{"compound": "Pb2STe", "space_group": "R-3m", "system": "(11-20) face, 8.9 Å film", "method": "HSE06@PBE", "calculated energy band gap [eV]": 1.8}
{"compound": "BrClCsRb", "space_group": "P4mm", "method": "HSE06+D4", "calculated energy band gap [eV]": 5.8}
{"compound": "polar orthorhombic HfO2", "space_group": "Pca21", "system": "(100) face, 5.2 Å film", "method": "HSE06@PBE", "remark": "doubtful: a label or description may not fit the structure that was computed", "calculated energy band gap [eV]": 5.9, "expt.": "bulk HfO2 (phase not stated): band gap = 5.8 eV (approximate value)"}
{"compound": "In3Al2GaSe6", "system": "sheet", "method": "HSE06@PBE", "calculated energy band gap [eV]": 2.8}
{"compound": "chalcopyrite-type P2SiZn", "system": "(110) face, 5.7 Å film", "method": "HSE06@PBE", "calculated energy band gap [eV]": 0.9, "expt.": "P2SiZn (chalcopyrite, I-42d): band gap = 2.1 eV (earlier experiments on single crystals)"}
{"compound": "MnSe", "system": "(001) surface slab, about 10 Å thick, with Zn for the outermost Mn", "method": "DFT (LDA)", "calculated energy band gap [eV]": 0.0}
{"compound": "CSi", "space_group": "P63/mmc", "system": "(10-10) face, 9.9 Å film", "method": "DFT-r2SCAN", "calculated energy band gap [eV]": 0.0, "expt.": "bulk CSi (6H, P63mc): band gap = 3.03 eV (300 K)"}
{"compound": "Br3Sb", "space_group": "C2/m", "method": "vdW-DF", "calculated energy band gap [eV]": 2.3}
{"compound": "Al3As4In2Sb", "space_group": "R3m", "system": "(11-20) face, 4.2 Å film", "method": "DFT (LDA)", "calculated energy band gap [eV]": 1.7}
{"compound": "Hg3Zn3TeS2Se3", "space_group": "P31m", "method": "DFT-HSE06", "calculated energy band gap [eV]": 1.0}
{"compound": "AlGaIn2O6", "space_group": "R3", "method": "PBE0", "calculated energy band gap [eV]": 4.2}
{"compound": "CuSe2", "space_group": "Pnnm", "system": "(110) surface, 7.9 Å film", "method": "DFT-r2SCAN", "calculated energy band gap [eV]": 0.0, "expt.": "bulk CuSe2 (Pa-3): band gap = 0 eV (a metal, no gap)"}